When Co [P4132] is calculated with r²SCAN, the volume is 10.9 Å³ per atom. When Co (Fm-3m) is measured, the volume is 11.17 Å³/atom (diffraction).
When a neutral vacant Ag site in Ag3GeS4 [I-42m, #121] (Ag-rich) is calculated with r²SCAN+rVV10, the formation energy is 1.22 eV.
When a neutral Mg vacancy in LuMg2Ir [Cmcm] is calculated with r²SCAN, the change of the net moment by a vacancy is 0.00 μB.
We ran RPBE on the (010) DyFe6Ge6 surface [Cmcm, #63] and found that its adsorption energy of H by RPBE is -0.28 eV, its adsorption energy of OH by RPBE is -0.94 eV and its adsorption energy of H less that of OH by RPBE is 0.66 eV.
We ran r²SCAN on BaSi6ON8 [Imm2, #44] and found that its magnetic moment is 0.00 μB per atom.
When VIn7Ga8Sb16 [I-42m, #121] is calculated with r²SCAN+rVV10, the density is 5.60 g/cm³, the energy above competing phases is 55 meV/atom and the cohesive energy is 3.04 eV/atom.
When Pd21Pb2P6 [Fm-3m, #225] is calculated with r²SCAN, the volume is 15.3 Å³ per atom.
We ran r²SCAN+rVV10 on the (112) HgBeSe2 surface [P-4m2, #115] and found that its ionization energy is 5.65 eV.